Simulation summary

PBEsol run on Pt3Co [Pmmn, orthorhombic] finished: density of states within about 0.2 eV of the Fermi level = 1.280 states/eV per atom, spin polarisation near the Fermi level = -43.44 %, largest spin moment on one atom = 2.077 μB; vs observed: Pt3Co (Pm-3m): ordered moment 1.64 μB (for Co, polarized neutron diffraction)
r2SCAN run on InLi2Ce [Fm-3m, cubic] finished: density of states within about 0.2 eV of the Fermi level = 1.637 states/eV per atom, mean Fermi velocity = 0.651 10⁵ m/s, spin polarisation near the Fermi level = 89.59 %, largest spin moment on one atom = 1.004 μB
r2SCAN+rVV10 run on VHf2S6 [R-3, rhombohedral], under 3 GPa pressure (remark: doubtful) finished: density of states within about 0.2 eV of the Fermi level = 0.361 states/eV per atom
PBEsol run on NiAu5Sb [P4/mmm, tetragonal] finished: density of states within about 0.2 eV of the Fermi level = 0.533 states/eV per atom, shear modulus (Hill average) = 27.20 GPa, Young's modulus (Hill average) = 76.34 GPa, elastic constant C11 = 155.2 GPa, elastic constant C12 = 119.1 GPa, elastic constant C13 = 118.4 GPa
PBEsol run on Y4AsC2Se [P2/m, monoclinic] finished: density of states within about 0.2 eV of the Fermi level = 0.427 states/eV per atom, shear modulus (Hill average) = 56.91 GPa, Young's modulus (Hill average) = 144.3 GPa, Poisson's ratio (Hill average) = 0.268, longitudinal speed of sound in a polycrystal = 5.621 km/s, transverse speed of sound in a polycrystal = 3.164 km/s
r2SCAN+rVV10 run on AlPtCoTi [F-43m, cubic], +2.4% [001] uniaxial strain, lateral dimensions fixed finished: density of states within about 0.2 eV of the Fermi level = 0.209 states/eV per atom, mean Fermi velocity = 2.881 10⁵ m/s, spin polarisation near the Fermi level = 80.66 %, largest spin moment on one atom = 1.702 μB, energy relative to the unstrained cell = 5.978 meV/atom, uniaxial stress, positive in tension = 5.893 GPa
vdW-DF-C09 run on IrTa7 [Im-3m, cubic] finished: density of states within about 0.2 eV of the Fermi level = 0.886 states/eV per atom, shear modulus (Hill average) = 60.80 GPa, Young's modulus (Hill average) = 167.9 GPa, elastic constant C11 = 336.7 GPa, elastic constant C12 = 183.1 GPa, elastic constant C44 = 51.99 GPa
mBEEF run on Rh7Au [Fm-3m, cubic] finished: density of states within about 0.2 eV of the Fermi level = 1.486 states/eV per atom
HSE12s run on Pd5CuP [P4/mmm] finished: density of states within about 0.2 eV of the Fermi level = 0.276 states/eV per atom
optB88-vdW run on AgCo4Ni3 [P3m1], -2.25% biaxial strain in the (0001) plane, other dimensions held finished: density of states within about 0.2 eV of the Fermi level = 0.992 states/eV per atom, spin polarisation near the Fermi level = -65.44 %, largest spin moment on one atom = 1.611 μB
AM05 run on W3Ag [Fm-3m, cubic], cell parameters taken from FeW3 finished: density of states within about 0.2 eV of the Fermi level = 1.079 states/eV per atom, mean Fermi velocity = 2.685 10⁵ m/s
PBEsol run on W4CuAgGa2 [Pm], -1.5% biaxial strain in the (001) plane finished: density of states within about 0.2 eV of the Fermi level = 0.429 states/eV per atom, energy relative to the unstrained cell = 8.560 meV/atom, mean in-plane stress, positive in tension = -6.267 GPa